DFT results

## InGa₂AlO₆ (R3)
MACE-MPA-0 (machine-learned potential) results
remark: without LO-TO splitting
highest phonon wavenumber at q = 0 (without LO–TO splitting): 650 cm^-1

## Ti2WMoC4 (C2/m)
PET-MAD-S 1.6 (machine-learned potential) results
remark: without LO-TO splitting
highest phonon wavenumber at q = 0 (without LO–TO splitting): 684 cm^-1

## ordered Na₀.₇₅Li₀.₂₅I (R3̄m)
PBE+D3(BJ) results
remark: without LO-TO splitting
highest phonon wavenumber at q = 0 (without LO–TO splitting): 284 cm^-1

## Cs₂AgInCl₆ double perovskite (Fm3̄m)
optB88-vdW results
remark: without LO-TO splitting
highest phonon wavenumber at q = 0 (without LO–TO splitting): 273 cm^-1
expt.: highest zone-centre phonon = 298 cm⁻¹ (powder, Raman spectroscopy)

## ordered Sc₀.₈Al₀.₂N (I4/mmm), under an applied pressure of 2.5 GPa
DFT-r2SCAN results
remark: without LO-TO splitting
highest phonon wavenumber at q = 0 (without LO–TO splitting): 800 cm^-1

## KF (Fm-3m), +0.5% uniaxial strain along [111]
DFT-PBEsol results
remark: without LO-TO splitting
highest phonon wavenumber at q = 0 (without LO–TO splitting): 183 cm^-1
expt.: unstrained KF (Fm-3m): highest zone-centre phonon = 185.8 cm⁻¹

## B1 PbTe
DFT-PBEsol results
remark: without LO-TO splitting
highest phonon wavenumber at q = 0 (without LO–TO splitting): 43 cm^-1
expt.: highest zone-centre phonon = 18 cm⁻¹ (rock salt, 5 K, optical spectroscopy)

## rock-salt KCl (Fm3̄m), under an applied pressure of 2 GPa
DFT-r2SCAN results
remark: without LO-TO splitting
highest phonon wavenumber at q = 0 (without LO–TO splitting): 176 cm^-1
expt.: KCl (Fm-3m) at ambient pressure: highest zone-centre phonon = 145.4 cm⁻¹

## CaF2-type NiSi₂
GFN1-xTB (tight binding) results
remark: without LO-TO splitting
highest phonon wavenumber at q = 0 (without LO–TO splitting): 188 cm^-1

## orthorhombic perovskite BaTiO₃, under an applied pressure of 2.5 GPa
DFT-PBEsol results
remark: without LO-TO splitting
highest phonon wavenumber at q = 0 (without LO–TO splitting): 509 cm^-1
expt.: BaTiO3 (Amm2) at ambient pressure: highest zone-centre phonon = 532 cm⁻¹ (Raman scattering)

## Mo₃CrS₄Se₄ (P3m1)
GFN1-xTB (tight binding) results
remark: doubtful: it relaxed to a cell whose proportions differ from the given one's by over 8%; without LO-TO splitting
highest phonon wavenumber at q = 0 (without LO–TO splitting): 395 cm^-1

## B2 PtAl
DFT-PBE results
remark: without LO-TO splitting
highest phonon wavenumber at q = 0 (without LO–TO splitting): 211 cm^-1